Computed values

Crystal  Space group  System  Method  Remark  Result  measured
europium palladium silicide EuPdSi  P213, no. 198  -  PBE+U  -  largest spin moment on one atom 6.730 μB  -
intermetallic Eu2Co12Ni3Cd2  R-3m, no. 166  -  PBE+U  -  largest spin moment on one atom 6.720 μB  -
MnV2As2O10  Fdd2, no. 43  -  r²SCAN  -  largest spin moment on one atom 4.630 μB  -
iron chromium fluoride FeCrF5  P-1, no. 2  -  r²SCAN  -  largest spin moment on one atom 3.720 μB  -
CaP2Cr2O8  R-3, no. 148  -  PBE+U  -  largest spin moment on one atom 3.790 μB  -
BiFe2SbO6  Cm  +2% biaxial strain in the (100) plane  HSE06  -  largest spin moment on one atom 4.177 μB  -
cadmium manganese selenide CdMn3Se4  P3m1, no. 156  +1.6% isotropic strain within the (0001) plane  PBE0  -  largest spin moment on one atom 4.547 μB  -
intermetallic LuMnPb4  P2/m, no. 10  -  GGA-PBE  -  largest spin moment on one atom 3.550 μB  -
cadmium manganese selenide CdMnSe2  P3m1, no. 156  -  GGA-PBE  not the ground state  largest spin moment on one atom 4.237 μB  -
molybdenum gallium selenide Mo4GaSe8  F-43m, no. 216  +0.8% isotropic strain within the (001) plane  LDA  doubtful: the smearing may have much effect on the result  largest spin moment on one atom 0.001 μB  -
cobalt chloride CoCl2  -  2D sheet  HSE06  -  largest spin moment on one atom 2.650 μB  -
strontium nickel rhodium oxide Sr3NiRhO6  R-3c, no. 167  -  PBE+U  -  largest spin moment on one atom 1.760 μB  -
HgCo3OF6  Cmc21, no. 36  -  r²SCAN  -  largest spin moment on one atom 2.730 μB  -
lanthanum cobalt copper antimonide La2CoCuSb4  P-4m2, no. 115  -1.5% isotropic strain within the (001) plane  GGA-PBEsol  doubtful  largest spin moment on one atom 0.858 μB  -
goethite (HFeO2)  Pnma, no. 62  +1.5% [100] uniaxial strain  WC  -  largest spin moment on one atom 3.622 μB  unstrained HFeO2 (Pnma): ordered moment 3.64 μB (for Fe, 64.8 K, neutron powder diffraction)
vanadium iridium carbide V2IrC2  Cmcm, no. 63  -  GGA-PBE  -  largest spin moment on one atom 0.000 μB  -
vanadium chromium chloride VCrCl6  -  2D sheet, +1% in-plane uniaxial strain perpendicular to the shortest lattice vector  GGA-PBEsol  -  largest spin moment on one atom 2.863 μB  -
MnSeO4  Cmcm, no. 63  -  rev-vdW-DF2  -  largest spin moment on one atom 4.420 μB; energy relative to the Pnma structure -0.80 meV/atom  ordered moment 4.76 μB (α, NiSO4 type, for Mn, 5 K, neutron diffraction)
hafnium vanadium oxide HfV3O8  P-4m2, no. 115  -  GGA-PBE  doubtful  largest spin moment on one atom 1.076 μB  -
α-MnTe  P63/mmc  -  SCAN  -  largest spin moment on one atom 4.136 μB  ordered moment 5 μB (NiAs type, for Mn)
LaSbV2O8  I-4m2, no. 119  -  r²SCAN  -  largest spin moment on one atom 0.000 μB  -
sodium chromium oxide NaCrO2  C2/m, no. 12  +1.12% shear deformation between [010] and [001]  GGA-PBE  -  largest spin moment on one atom 2.733 μB; energy relative to the unstrained cell 0.227 meV/atom; shear stress 0.632 GPa  -
strontium manganese phosphide Sr4Mn3P5  Amm2, no. 38  -  GGA-PBE  -  largest spin moment on one atom 3.370 μB  -
NaSiVO5  C2/c, no. 15  -  r²SCAN  -  largest spin moment on one atom 0.000 μB  -